Task: estimate the B3LYP result for Li2In2GeSe6 (space group Cc).
Answer: theoretical smallest direct gap 2.49 eV
Measurements on it find a band gap of 2.3 eV.

Task: estimate the G0W0@r2SCAN, plus r2SCAN's shift by spin-orbit coupling result for BaHgS₂ (space group Pmc2₁) (geometry optimized at the r²SCAN+rVV10 level).
Answer: theoretical smallest direct gap 2.27 eV

Q: What does r2SCAN+D4 give for CaMg₂Bi₂ (space group P3̄m1)?
A: The theoretical smallest direct gap is 1.18 eV.

Task: estimate the G0W0@HSE06 result for NaSc(SeO₃)₂ (space group Pnma) (at the r2SCAN geometry).
Answer: theoretical smallest direct gap 7.04 eV
Experimentally, it has an optical gap of 5.5 eV (298 K, UV-vis diffuse reflectance).